DFT results

compound; space group; case; functional; calculated band gap Eg [eV]; experiment
cubic caesium lead bromide; -; +5.4% [110]/[001] shear strain; GW (G0W0 from PBE); 2.41; -
antiperovskite GaCr3N; -; -; PW91; 0.00; -
α-caesium lead chloride; -; -1.6% biaxial strain parallel to (111); GW (G0W0 from PBE); 3.09; -
Al2SeS; -; sheet, +6% biaxial strain in its plane; r2SCAN+D4; 2.02; -
RuNi3Ge4; Pm; -; r²SCAN; 0.00; -
tetragonal ZnCdTe2; P-4m2; -; GW (G0W0 from PBE); 1.39; -
trigonal GaInP2; P3m1; ordered, space group P3m1, 38% unlike pairs; HSE06@PBE; 1.52; GaInP2 (phase not stated): band gap 1.8 eV
AlInGa4P4As2; Cm; +2% biaxial strain in the (100) plane, other dimensions held; GGA-PBE; 0.90; -
GeSi2; Cm; -; GGA-PBEsol; 0.42; -
trigonal GaScN2; P3m1; at the lattice parameters of InGaN2; HSE06; 2.79; -
monoclinic PtZrSe4; P2/m; at a pressure of 6 GPa; optB88-vdW; 0.00; -
WSeS; P-6m2; -0.75% uniaxial strain along [11-20]; GFN1-xTB (tight binding); 0.96; WSeS (P3m1): optical gap 1.84 eV (film, 1 layer, photoluminescence band centre)
Zr3Ag4Ge2; P-62m; -3% biaxial strain in the (0001) plane, other dimensions held; rVV10; 0.00; -
monoclinic SnGeTe2; Pm; +3% biaxial strain in (001), no Poisson relaxation; GGA-PBE; 0.26; -
hexagonal PbBiAsI2; P-6m2; -; optB88-vdW; 0.00; -
monoclinic Ga3AlO6; Cm; +0.75% biaxial strain parallel to (001); HSE06@PBE; 4.41; Al0.5Ga1.5O3 (alloy, monoclinic beta, C2/m): band gap 5.15 eV (film, XPS energy loss onset)